Simulation summary

A15 Cr$_3$Ge, -2% isotropic strain within the (001) plane | hybrid DFT (HSE06) | density of states within about 0.2 eV of the Fermi level: 0.528 states/eV per atom | energy relative to the unstrained cell: 17.88 meV/atom | mean in-plane stress, positive in tension: -12.77 GPa
2H-YCuO2 (space group P63/mmc) | hybrid DFT (HSE06) | theoretical band gap: 3.98 eV; vs measured: YCuO2 (phase not stated): optical gap 3.5 eV
γ-tellurium(IV) oxide | N12 | lowest optical phonon at the zone centre (negative if imaginary): 57.92 cm⁻¹ | mean electronic relative permittivity: 4.714 | long-wavelength refractive index (mean over directions): 2.171; vs measured: TeO2 (P41212): refractive index 2.27 (at 633 nm); TeO2 (alpha, tetragonal paratellurite, P41212): electronic permittivity 5.38 (single crystal, along c, 300 K, FT-IR reflectance)
C5 Hf1 Si4 (space group P3m1, No. 156) | SevenNet-0 (machine-learned potential) (remark: doubtful: the cell is unstable against strain in DFT) | shear modulus (Hill average): 79.71 GPa | Young's modulus (Hill average): 212.0 GPa | elastic constant C11: 357.8 GPa | elastic constant C12: 141.8 GPa | elastic constant C13: 117.3 GPa | elastic constant C33: 401.1 GPa
Ga3 In3 P8 Y2 (space group P3m1, No. 156) | DFT (PBEsol) (remark: without LO-TO splitting) | highest zone-center phonon: 381 cm⁻¹
As1 Mg2 Ni3 (space group R$\bar{3}$m, No. 166) | DFT (r2SCAN) | density of states within about 0.2 eV of the Fermi level: 0.514 states/eV per atom
Li4NCl (space group R-3m), -0.5% biaxial strain in the (0001) plane | PBE0@PBE | theoretical smallest direct gap: 3.822 eV
stannic sulfide (space group I$\bar{4}$2d, No. 122) | TM | formation energy: -0.44 eV per atom; vs measured: SnS2 (P-3m1): formation enthalpy -40 kcal/mol (298 K)
Ga1 La2 Si2 (space group Immm, No. 71) | HSE03+SOC | theoretical band gap: 0.00 eV
LiS8 (space group P-1), at 3 GPa | r2SCAN+D3(BJ) (remark: without LO-TO splitting) | highest zone-center phonon: 726 cm⁻¹
Ca2 Ni1 (space group I4/mcm, No. 140) | DFT (LDA) | formation energy: -0.05 eV per atom
Ag1 Lu2 Pd1 (space group P4/mmm, No. 123) | DFT (r2SCAN) (remark: doubtful) | mean Fermi velocity: 5.987 10⁵ m/s
Al3 Ga2 N5 (space group I4/mmm, No. 139), under +3.6% shear between [110] and [001] | DFT (r2SCAN) | energy relative to the unstrained cell: 10.14 meV/atom | shear stress: 10.31 GPa
Ag1 Ga1 Zr1 (space group Amm2, No. 38) | hybrid DFT (HSE06) | density of states within about 0.4 eV of the Fermi level: 0.484 states/eV per atom | highest zone-centre vibration of the computed cell: 217.8 cm⁻¹
As4 Cd3 Hg1 Sb4 (space group R3m, No. 160), +3% isotropic strain within the (0001) plane | AM05 (remark: doubtful) | energy relative to the unstrained cell: 9.542 meV/atom
Li1 Na1 Se1 (space group R$\bar{3}$m, No. 166) | DFT (LDA) | hole mass (harmonic mean over directions): 0.607 m_e
Mo1 Ru4 Y3 (space group P4/mmm, No. 123) | TM | formation energy: -0.10 eV per atom
MgZn3S2Se2 (space group Amm2) | DFT (PBEsol) | static dielectric constant: 9.1
Au1 H2 Li1 (space group R$\bar{3}$m, No. 166) | DFT (PBEsol) (remark: without LO-TO splitting) | highest zone-center phonon: 2005 cm⁻¹
Lu2 Mg1 O6 Si1 (space group R$\bar{3}$, No. 148) | DFT (PBEsol) | volume: 10.1 Å³ per atom
H1 K1 Sn1 (space group P2$_1$/m, No. 11) | PET-MAD-S 1.6 (machine-learned potential) | volume: 27.6 Å³ per atom
As1 P7 (space group P1, No. 1) | r2SCAN+D3(BJ) | mean distance from As to its 3 nearest neighbours: 2.345 Å
SrScIr4 (space group F-43m), on the lattice of SrYIr4 | HISS | theoretical band gap: 0.00 eV
Cd1 Hg1 Se2 (space group Cm, No. 8), -0.75% isotropic strain within the (001) plane | DFT (PBEsol) | volume: 28.3 Å³ per atom